{"formula": "HfZrV4Mo2C6", "sg": "Pm", "xc": "r²SCAN", "crystallographic density D_x [g/cm3]": 7.769, "⟨d_NN⟩ [Å]": 2.103, "unit cell dimension a [Å]": 5.274, "b-axis length [Å]": 3.045, "unit-cell edge length c [Å]": 9.979, "angle between the a and c axes of the conventional cell [°]": 100.4}
{"formula": "Ti3Co3Si2Ge", "sg": "P-6, no. 174", "xc": "DFT-LDA", "formation energy from the elements [eV atom⁻¹]": -0.83}
{"formula": "HBr phase III", "sg": "Cmc2_1, no. 36", "case": "+2.4% biaxial (001) strain at constant perpendicular cell length", "xc": "r2SCAN+D3(BJ)", "hole effective mass (harmonic mean over directions) [m0]": 1.343, "energy difference ΔE with respect to the unstrained lattice [meV per atom]": 0.668, "average of the two in-plane principal stresses (tension taken as positive) [GPa]": 0.286}
{"formula": "ordered In0.2Ga0.8P", "sg": "Cm, no. 8", "xc": "MACE-MPA-0 (machine-learned potential)", "cell volume per atom [Å3/atom]": 22.0}
{"formula": "Sc4SnTe4", "sg": "C2/m", "xc": "r²SCAN", "cell volume per atom [Å3/atom]": 28.4}
{"formula": "CuMnO2", "sg": "P-1, no. 2", "case": "[100] axis strained by +2%, remaining dimensions unchanged", "xc": "mBJ", "theoretical VBM–CBM gap [eV]": 1.10}
{"formula": "sillenite-type Bi12TiO20", "measured": "volume = 16.09 Å³/atom (293 K, diffraction)", "xc": "r²SCAN", "cell volume per atom [Å3/atom]": 16.2}
{"formula": "Li2PbSnS2Se2", "sg": "P-42m, no. 111", "case": "P2 chemical order, 67% hetero-pairs", "xc": "PET-OMat-S (machine-learned potential)", "formation energy from the elements [eV atom⁻¹]": -0.78}
{"formula": "Hf3Co3Cu4", "sg": "P3m1", "xc": "r²SCAN", "theoretical VBM–CBM gap [eV]": 0.00}
{"formula": "USbSe", "sg": "P4/nmm, no. 129", "xc": "GGA-PBEsol", "bulk modulus [GPa]": 82}
{"formula": "Li2CdGeTe4", "sg": "I-42m, no. 121", "xc": "PET-OMat-S (machine-learned potential)", "C44 [GPa]": 14.98, "Poisson's ratio (Voigt–Reuss–Hill average)": 0.304, "v_L (polycrystal) [km s⁻¹]": 3.014, "polycrystalline transverse sound velocity [km s⁻¹]": 1.600, "θ_D from the mean sound velocity [K]": 167.8}
{"formula": "GeSn6C", "sg": "R3m", "case": "at 2 GPa", "xc": "r²SCAN", "cell volume per atom [Å3/atom]": 28.5}
{"formula": "C12H12Br4CuN2", "sg": "P-1, no. 2", "case": "P = 4 GPa", "xc": "rVV10", "density of states within about 0.4 eV of the Fermi energy [states/eV per atom]": 0.077}
{"formula": "TaReTe4", "sg": "Pmma, no. 51", "xc": "optB88-vdW", "remark": "doubtful: it includes the strain energy of another functional's geometry", "relative energy vs. Pmmn ordering [meV per atom]": 2.873}
{"formula": "IrSn2", "sg": "Fm-3m, no. 225", "case": "-0.75% (110) biaxial strain", "measured": "unstrained IrSn2 (Fm-3m): volume = 21.22 Å³/atom (diffraction)", "xc": "r²SCAN", "cell volume per atom [Å3/atom]": 21.5}
{"formula": "Ca2Ni6Cu3Ag", "sg": "Imm2, no. 44", "case": "[001] axis strained uniaxially by +0.75%", "xc": "GGA-PBEsol", "density of states within about 0.4 eV of the Fermi energy [states/eV per atom]": 1.002, "energy difference ΔE with respect to the unstrained lattice [meV per atom]": 0.358, "stress along the uniaxial loading direction (positive for tension) [GPa]": 1.097}
{"formula": "Tl2MnGeTe4", "sg": "I-42m, no. 121", "xc": "r²SCAN", "net magnetic moment μ [μB per atom]": 0.00}
{"formula": "NiAg4Al5", "sg": "P3m1, no. 156", "case": "-1% (0001) biaxial strain", "xc": "GGA-PBEsol", "density of states within about 0.2 eV of the Fermi energy [states/eV per atom]": 0.371, "energy difference ΔE with respect to the unstrained lattice [meV per atom]": 1.591, "average of the two in-plane principal stresses (tension taken as positive) [GPa]": -1.616}
{"formula": "In8As7Sb", "sg": "P-4m2", "case": "+1.2% biaxial strain in the (001) plane", "xc": "GAM", "energy difference ΔE with respect to the unstrained lattice [meV per atom]": 1.485, "average of the two in-plane principal stresses (tension taken as positive) [GPa]": 0.675}
{"formula": "RuTaO4", "sg": "P2/c, no. 13", "xc": "SevenNet-l3i5 (machine-learned potential)", "wavenumber of the lowest-lying optical phonon at the Brillouin zone centre (negative if imaginary) [cm-1]": 50.98}
{"formula": "BaLuFe4O7", "sg": "I-4", "xc": "MACE-MPA-0 (machine-learned potential)", "cell volume per atom [Å3/atom]": 14.2}
{"formula": "C8H26Al2N4", "sg": "P-1, no. 2", "case": "P = 3 GPa", "xc": "G0W0+BSE", "lowest direct exciton binding energy [eV]": 0.923, "excitation energy of the lowest-lying bright excitonic state [eV]": 5.178, "real part of the complex refractive index at 589 nm with excitonic effects": 1.765}
{"formula": "Ag7Al", "sg": "Fmmm", "xc": "GGA-PBEsol", "bulk modulus [GPa]": 120}
{"formula": "Au4AgCuAl2", "sg": "R-3m, no. 166", "xc": "MACE-MPA-0 (machine-learned potential)", "bulk modulus [GPa]": 120}